According to PBEsol, rock-salt sodium bromide has a volume of 26.1 Å³ per atom. Measurements on it find a volume of 26.64 Å³/atom (diffraction). At the r2SCAN+SOC level, CrWGe2Si2 in Amm2, orthorhombic (+3% biaxial strain parallel to (001)) shows a volume of 14.2 Å³ per atom. At the r2SCAN+rVV10 level, Ni2PtFe in Pmmm, orthorhombic shows a calculated band gap of 0.00 eV. At the PBEsol level, Cu3Mn3BiSb2 in P3m1 shows a net moment of 1.44 μB per atom. According to PBE+D2, CuPd2Mn in Fm-3m, cubic has a density of states within about 0.2 eV of the Fermi level of 0.256 states/eV per atom, a spin polarisation near the Fermi level of 6.47 % and a largest spin moment on one atom of 3.822 μB. According to LDA, ZnMoTa2 in Fm-3m, cubic (remark: doubtful) has a density of states at the Fermi level of 0.204 states/eV per atom and a mean Fermi velocity of 2.802 10⁵ m/s. At the PBE level, Al2GaBP4 in Pm, monoclinic shows a calculated band gap of 0.89 eV. At the PET-MAD-S 1.6+D3(BJ) (machine-learned potential) level, lithium hydroxide in P4/nmm, tetragonal shows a volume of 8.2 Å³ per atom. Measurements on it find a volume of 9.08 Å³/atom (diffraction).